First-principles data

DFT-PBEsol gives Lu5Se4S (I4/mmm) an E_form of -1.68 eV atom⁻¹. MACE-MPA-0 (machine-learned potential) gives MoNi7 (Fm-3m) an atomic volume of 11.4 Å³/atom. MS-PBEl gives FeHf2Ga2 (P4/mbm) a D(E) averaged from about 0.2 eV below to about 0.2 eV above EF of 0.528 states/eV per atom, a degree of spin polarisation around EF of -8.27 % and a largest atomic spin magnetic moment of 2.047 μB. DFT-r2SCAN gives Cd3PtGa3Ge2 (P-62m) (at p = 9 GPa) a calculated energy band gap of 0.00 eV. DFT-HSE06 predicts that Zn2In2GaGe (P1) (+0.8% biaxial strain in the (001) plane) has a calculated energy band gap of 0.00 eV. MS-PBEl predicts that YZn2Al (P6_3/mmc) (keeping the YPd2Al lattice) has a calculated energy band gap of 0.00 eV. v2-sregTM predicts that Hf2VSe4Te2 (C2/m) (at 6 GPa) has a D(E) averaged from about 0.2 eV below to about 0.2 eV above EF of 0.359 states/eV per atom, a degree of spin polarisation around EF of 51.52 % and a largest atomic spin magnetic moment of 1.462 μB. WC gives BaRh3Sn2 (P6/mmm) (-3% biaxial strain in the (11-20) plane) (remark: doubtful) a D(E) averaged from about 0.2 eV below to about 0.2 eV above EF of 0.314 states/eV per atom. HSE06+D3(BJ) gives Hf2SnS4Te2 (P3m1) (-2.4% biaxial strain parallel to (0001)) a calculated energy band gap of 0.00 eV. PET-MAD-S 1.6 (machine-learned potential) predicts that Zr3TiHf2Ge4 (Amm2) has a shear modulus (VRH average) of 68.35 GPa, an E_Hill of 170.3 GPa, a νH of 0.246, a longitudinal acoustic velocity (polycrystalline average) of 4.858 km s⁻¹, a polycrystalline shear wave velocity of 2.821 km s⁻¹ and a Debye temperature from elastic constants of 350.9 K. GAM gives Mg3AsCl3 (Pm) a hole effective mass (harmonic mean over directions) of 0.541 m₀. PET-OMat-S (machine-learned potential) gives Eu2Zn2GeSn (P-6m2) a bulk modulus of 39 GPa. M11 gives rock-salt MgTe (uniaxial [001] strain of +0.5%) a calculated energy band gap of 5.86 eV. Experimentally, unstrained MgTe (F-43m) has a band gap of 3.6 eV. SevenNet-0 (machine-learned potential) gives GeSSe (Pm) (remark: doubtful: it includes the strain energy of another functional's geometry) an E_form of -0.21 eV atom⁻¹. DFT-r2SCAN predicts that Ag2SiSeTe2 (Cmc2_1) (-1.6% biaxial strain parallel to (100)) has a calculated energy band gap of 0.81 eV. OFR2 gives SrPb2Te3 (P-3m1) (keeping the SrSn2Te3 lattice) a hole effective mass (harmonic mean over directions) of 0.222 m₀. PBEsol+D3(BJ) gives Al (Fm-3m) an atomic volume of 15.6 Å³/atom. As measured, it has a volume of 16.60 Å³/atom (diffraction). MACE-MPA-0 (machine-learned potential) predicts that Na2Nb2Se3O (P3m1) has an atomic volume of 18.5 Å³/atom. r2SCAN0 predicts that BaLa2O4 (Cmcm) has a calculated smallest valence-to-conduction band gap at the same k-point of 5.108 eV. DFT-PBEsol predicts that Sr4PBiO (I4mm) has a minimum optical phonon frequency ω_min at the Γ point (imaginary modes negative) of 54.23 cm^-1. DFT (LDA) gives Sc4P3S (Cmmm) (remark: doubtful: it includes the strain energy of another functional's geometry) an E_form of -1.77 eV atom⁻¹. DFT-r2SCAN gives MnFe4Ni15 (P4/mmm) a D(E) averaged from about 0.4 eV below to about 0.4 eV above EF of 0.582 states/eV per atom, a degree of spin polarisation around EF of -52.72 % and a largest atomic spin magnetic moment of 3.664 μB. rigid-ion Morse (force field) gives CaZnO2 (Pmmn) (remark: without LO-TO splitting) a highest phonon wavenumber at q = 0 (without LO–TO splitting) of 617 cm^-1. MS0 gives Sc8C2N2Se3S (C2/m) a D(E) averaged from about 0.4 eV below to about 0.4 eV above EF of 0.269 states/eV per atom. DFT-r2SCAN predicts that Pb2SiC (R3m) (at p = 1 GPa) has a volumetric strain of -1.718 %. HSE06+D3(BJ) gives C5H9NO3S (P1) (at p = 4.5 GPa) an atomic volume of 7.7 Å³/atom. Experimentally, C5H9NO3S (P1) at ambient pressure has a volume of 9.70 Å³/atom (298 K, diffraction). MACE-MPA-0 (machine-learned potential) gives MgCd3TeSe3 (R3m) an atomic volume of 31.1 Å³/atom. DFT-HSE06 predicts that InBiSb2O8 (I-4) has a volumetric mass density of 7.619 g/cm^3, an average nearest-neighbour interatomic distance of 1.970 angstrom, a lattice parameter a of 5.195 angstrom, a c of 11.23 angstrom and a mean distance d_avg of the 4 nearest atoms from the Sb site of 1.904 angstrom. DFT-PBEsol predicts that MgBe3S3Se (Pmm2) has a minimum optical phonon frequency ω_min at the Γ point (imaginary modes negative) of 98.39 cm^-1. DFT-r2SCAN predicts that La4Au3Ag (Pmm2) has a D(E) averaged from about 0.2 eV below to about 0.2 eV above EF of 0.716 states/eV per atom, a shear modulus (VRH average) of 13.72 GPa, an E_Hill of 38.48 GPa, a νH of 0.402, a longitudinal acoustic velocity (polycrystalline average) of 2.998 km s⁻¹ and a polycrystalline shear wave velocity of 1.214 km s⁻¹. HSE06+BSE gives SiCl4 (I-43m) a median energy of optical transitions of 9.774 eV. DFT-r2SCAN gives orthorhombic-I ZrO2 (Pbca) an electron effective mass of 1.44 m₀.